Calculated properties

Ta3V2 in I4/mmm, #139 by r2SCAN meta-GGA => mean atomic volume 16 A^3/atom
BaCa2MgSi2O8 in P-3, #147 by rigid-ion Morse (force field) => mean atomic volume 13 A^3/atom; vs observed: volume = 12.38 Å³/atom (diffraction)
Ta3PtN in Pm-3m, #221 by rVV10 => mean atomic volume 15 A^3/atom
Ni2Cu2Sn in I4mm, #107 by r2SCAN meta-GGA => mean atomic volume 13 A^3/atom
TiAu2 in I4/mmm, #139, +2.4% uniaxial strain along [100] by DFT-LDA => mean atomic volume 16 A^3/atom; vs observed: unstrained TiAu2 (I4/mmm): volume = 16.74 Å³/atom (diffraction)
MgTiIrRh in F-43m by GGA-PBEsol => mean atomic volume 14 A^3/atom
Ir4SbAs3Te4 in Cm by MACE-MPA-0 (machine-learned potential) => mean atomic volume 22 A^3/atom
PbBeZn2S4 in P3m1, #156 by r2SCAN+D3(BJ) => mean atomic volume 21 A^3/atom
W7Cu in C2/m, #12 by SevenNet-0 (machine-learned potential) => mean atomic volume 16 A^3/atom
Al2Se2S in Cm by PET-MAD-S 1.6+D3(BJ) (machine-learned potential) => mean atomic volume 22 A^3/atom
BaLaAgS3 in Cmcm, -1.5% uniaxial strain along [001] by r2SCAN+SOC => mean atomic volume 26 A^3/atom
ordered NaCl0.75Br0.25 in Pm-3m, #221 by r2SCAN-L => mean atomic volume 22 A^3/atom
Ba4H4At3I in I4mm, #107 by PET-MAD-S 1.6 (machine-learned potential) => mean atomic volume 31 A^3/atom
Y2CN2O2 in P-3m1, #164 by GGA-PBEsol => mean atomic volume 14 A^3/atom
In3BP4 in Amm2, #38 by GFN1-xTB (tight binding) => mean atomic volume 23 A^3/atom
BaCaZnBi2 in Cmc21, #36, +1% biaxial strain in the (001) plane by PET-OMAD-S+D3(BJ) (machine-learned potential) => mean atomic volume 31 A^3/atom